Computed values

formula, space group, method, calculated minimum direct band gap [eV], experimental value
zincblende AlN, -, PBE0@PBE, 6.003, "AlN (F-43m): smallest direct gap 5.93 eV (film, spectroscopic ellipsometry)"
orthorhombic SnS, "Pnma, orthorhombic", GW (G0W0 from PBE), 1.090, "smallest direct gap 1.3 eV (alpha-SnS, orthorhombic Pnma, single crystal, 300 K, spectroscopic ellipsometry)"